Simulation summary

[DFT-r2SCAN] orthorhombic Ge3 Si1 (010) (Imm2, orthorhombic), d_slab = 13.1 Å, hydrogen termination: electron affinity = 3.67 eV
[HSE06@PBE] cubic CdF2 (110), 7.7 Å slab: computed smallest direct gap = 5.052 eV [experimental value: bulk CdF2 (Fm-3m): smallest direct gap = 8.4 eV]
[DFT-r2SCAN] Hf2TiC3 (P-3m1), (10-10) surface, 11.1 Å film: computed band gap = 0.00 eV
[vdW-DF-cx] trigonal C1 Hf1 N1 Zr1 (P3m1, trigonal), neutral hydrogen interstitial defect (H_{i}), calculated in a cell of 36 atoms: density of states within about 0.4 eV of the Fermi level = 0.292 states/eV per atom
[r²SCAN+rVV10] Ta2NbC2Si (I4mm), (110) surface, 8.7 Å film: work function = 4.38 eV
[DFT-r2SCAN] WPt (Pmma), (001) surface, 10.0 Å film: work function = 5.20 eV
[DFT (LDA)] tetragonal B1 Fe2 (101) (I4/mcm, tetragonal), 4.7 Å slab: computed band gap = 0.00 eV [experimental value: bulk B1 Fe2 (I4/mcm): band gap = 0 eV (a metal, no gap)]
[DFT-r2SCAN] wurtzite InN (P63mc, hexagonal), carbon-for-nitrogen substitution (C_{N}), 1/18 substitution: lattice constant a = 3.551 Å, lattice constant c = 5.755 Å, mean distance from the doped site to its 4 nearest neighbours = 2.172 Å, change in volume per atom = 0.473 %